Simulation summary

Task: estimate the r²SCAN result for the titanium niobium boride TiNb$_{2}$B$_{2}$ (P4/mbm).
Answer: ω$_{p}$ 4.38 eV, rms Fermi velocity ⟨v_F²⟩^(1/2) 3.77 ×10⁵ m/s, product of electrical resistivity ρ and carrier mean free path λ 10.5 ×10⁻¹⁶ Ω m², minimum plasma energy ħω_p 4.22 eV, maximum plasma frequency 4.67 eV and product of resistivity and electron mean free path along the most favourable axis 9.09 ×10⁻¹⁶ Ω m²

Task: estimate the r2SCAN+SOC result for the V-Ni-Au compound V$_{2}$NiAu (P4/mmm).
Answer: magnetic anisotropy energy density -1.35 MJ/m³ and magnetic anisotropy energy (MAE) -0.23 meV per magnetic atom

Q: What does r²SCAN give for the Y-Rh-Ga compound YRhGa$_{2}$ (Cmcm)?
A: The V$_{zz}$ at the Y nucleus is -5.82 ×10²¹ V/m², the Y quadrupolar asymmetry parameter η$_{Q}$ is 0.84, the V$_{zz}$ at the Rh nucleus is -5.17 ×10²¹ V/m², the Rh quadrupolar asymmetry parameter η$_{Q}$ is 0.27, the V$_{zz}$ at the Ga nucleus is 5.78 ×10²¹ V/m² and the Ga quadrupolar asymmetry parameter η$_{Q}$ is 0.04.

Task: estimate the r²SCAN result for Ag4Zn8Ge (Pmm2).
Answer: hyperbolic spectral bandwidth Δ(ħω) 0.00 eV and mean interband ε″ (800–2500 nm) 49

Task: estimate the r2SCAN+rVV10 result for CdAlCl4 (P-1).
Answer: 11 component of the elastic stiffness tensor in Voigt notation 21.2 GPa, 12 component of the elastic stiffness tensor in Voigt notation 6.2 GPa, 13 component of the elastic stiffness tensor in Voigt notation 5.0 GPa, 22 component of the elastic stiffness tensor in Voigt notation 20.8 GPa, 23 component of the elastic stiffness tensor in Voigt notation 6.3 GPa and 33 component of the elastic stiffness tensor in Voigt notation 23.7 GPa

Q: What does r²SCAN give for the Mg-Pd-Zn compound Mg$_{2}$Pd$_{3}$Zn$_{6}$ (P$\bar{1}$)?
A: The unscreened Drude plasma energy is 6.26 eV, the minimum principal-axis bare plasma energy ħω_p,min is 5.24 eV, the first (lowest) plasmon energy is 12.54 eV, the plasmonic quality factor −ε$_{1}$/ε$_{2}$ at 633 nm is 0.74, the solar absorptance α$_{s}$ (opaque) is 29 % and the fraction of daylight transmitted by a 10-nm-thick film is 29 %.

Task: estimate the r2SCAN+rVV10 result for Cl$_{4}$H$_{8}$Si$_{5}$ (I$\bar{4}$).
Answer: volume 17 Å3/atom
In the lab, Cl4H8Si5 (I-4) shows a volume of 17.44 Å³/atom (150 K, diffraction).

Task: estimate the r²SCAN result for Ba3Ga2Sn7 (P2/m).
Answer: ρλ product along the least favorable axis 79.3 ×10⁻¹⁶ Ω m²